- Cu2HgS3SeSn [Cm], iodine substituting for selenium, substituted fraction x = 1/4: r2SCAN meta-GGA ΔE_sub 0.96 eV
- NiAg2Zn5 [I4/mmm], (100) surface, 6.0 Å film: GAM (remark: doubtful) density of electronic states g(E) within roughly 0.2 eV on either side of the Fermi level 0.415 states/eV per atom
- Cd2Hg2Te5Zn [I-4m2], arsenic substituting for tellurium (next to 4 Hg), As doping level: 4%: DFT (PBEsol) calculated ε(lowest unoccupied) − ε(highest occupied) 0.000 eV
- CaGe2In2 [P-3m1]: DFT (PBEsol) density of electronic states g(E) within roughly 0.4 eV on either side of the Fermi level 0.159 states/eV per atom
- Hf2N4TiZr(010) surface [C2/m], film 4.7 angstroms in thickness: r2SCAN meta-GGA work function Φ 3.36 eV
- C2O4Sn [C2/c], germanium substituting for tin, substituted fraction x = 1/6: HSE06 hybrid DFT calculated largest spacing between adjacent energy levels near the Fermi level 3.711 eV, calculated ε(lowest unoccupied) − ε(highest occupied) 3.711 eV
- NbPdS6Ta [Cm]: r2SCAN+SOC density of electronic states g(E) within roughly 0.4 eV on either side of the Fermi level 0.123 states/eV per atom
- GePtRh [F-43m], nickel substituting for rhodium, substituted fraction x = 1/8: DFT (PBEsol) density of electronic states g(E) within roughly 0.4 eV on either side of the Fermi level 0.327 states/eV per atom
- Mg3TaPd4 [P4/mmm], (110) surface, 4.1 Å film: r2SCAN meta-GGA (remark: doubtful) density of electronic states g(E) within roughly 0.2 eV on either side of the Fermi level 0.661 states/eV per atom
- BiCaClO2 [P2_1/m]: HSE06 hybrid DFT a-axis lattice constant 6.485 angstrom, b-axis length 4.109 angstrom, cell length c 7.747 angstrom, density ρ 5.263 g cm⁻³, mean nearest-neighbor separation 2.291 angstrom, β (conventional cell) 104.6 ° [experimental value: a = 7.731, b = 4.123, c = 6.398 Å (X-ray and neutron powder diffraction, on the paper's own axes)]
- Ag9BS6 [P1], neutral boron-on-sulfur antisite (site 3 of 6), 32-atom supercell, elemental reference states: r2SCAN+D3(BJ) formation energy E_f 3.10 eV
- O3TiZn [Cmc2_1]: MACE-MPA-0 (machine-learned potential) V/N 11.0 Å³/atom
- FeCo5Ga6 [Immm], (001) surface, 18.1 Å film: HSE06 hybrid DFT density of electronic states g(E) within roughly 0.2 eV on either side of the Fermi level 0.242 states/eV per atom
- Al8FeMn7 [I4/mmm], dopants close together: SOGGA11 density of electronic states g(E) within roughly 0.4 eV on either side of the Fermi level 0.932 states/eV per atom, spin polarisation near the Fermi level -63.69 %, net spin magnetization integrated over the cell 26.29 Bohr magnetons, highest spin magnetic moment among all atomic sites 2.042 Bohr magnetons
- ordered In0.5Ga0.5As [R3], neutral arsenic self-interstitial, 32-atom supercell, elemental reference states: PBEsol+D3(BJ) (remark: doubtful: it includes the strain energy of another functional's geometry) formation energy E_f 1.80 eV
- Au5Cu, (010) slab, thickness ≈ 8 Å, indexed as {11-20} in the underlying hexagonal cell, Ag substituted for the outermost Au: optPBE-vdW calculated bandgap 0.00 eV
- ZrNbNO3 [P21], (100) surface, 14.9 Å film: OFR2 CBM depth below vacuum 4.07 eV
- Hf2S8TiZr [P3m1], neutral missing hafnium atom (site 1 of 2), 36-atom supercell, elemental reference states: HSE06+D3(BJ) (remark: doubtful: it includes the strain energy of another functional's geometry) formation energy E_f 7.98 eV
- beta-USi2 [P6/mmm]: DFT (PBEsol) a-axis lattice constant 3.999 angstrom, cell length c 3.756 angstrom, density ρ 9.393 g cm⁻³, mean nearest-neighbor separation 2.531 angstrom, separation of the closest pair of atoms 2.309 angstrom [experimental value: a = 4.028, c = 3.852 Å (β, hexagonal, X-ray diffraction), density 9.25 g/cm³ (β, hexagonal, X-ray density)]
- Sc4IrCu2Al [R-3m], (10-10) surface, 4.0 Å film: HISS (remark: doubtful: it includes the strain energy of another functional's geometry) surface energy σ 1.64 J/m2
- ClCr2ISe2 [Pmm2], nanosheet, thickness 1 layer: DFT-LDA (remark: doubtful: it includes the strain energy of another functional's geometry) E_f -0.66 eV/atom
- InSbSe3 [P3m1], nanosheet, thickness 1 layer: N12-SX (remark: doubtful) CBM depth below vacuum 4.16 eV
- NaTl2CrCl6 [P-3m1], (11-20) surface, 10.3 Å film: DFT (PBEsol) ionisation energy 6.04 eV
- Cl2Co2O4Sr3, (101) slab, thickness of about 8 Å, with substitution of the outermost Co by Fe: r2SCAN meta-GGA density of electronic states g(E) within roughly 0.2 eV on either side of the Fermi level 0.078 states/eV per atom, spin polarisation near the Fermi level -22.53 %, highest spin magnetic moment among all atomic sites 3.484 Bohr magnetons